Calculated properties

Experiment gives Be2SiO4 (R-3) a band gap of 8.5 eV (single crystal, 300 K, estimate from VUV reflection and luminescence excitation spectra). We ran HSE06 hybrid DFT on Be2SiO4 [I-42d] and found that its computed energy gap is 8.1 eV.

We ran r2SCAN meta-GGA on K2LiScSb2 [C222] and found that its enthalpy of formation is -0.9 eV atom⁻¹.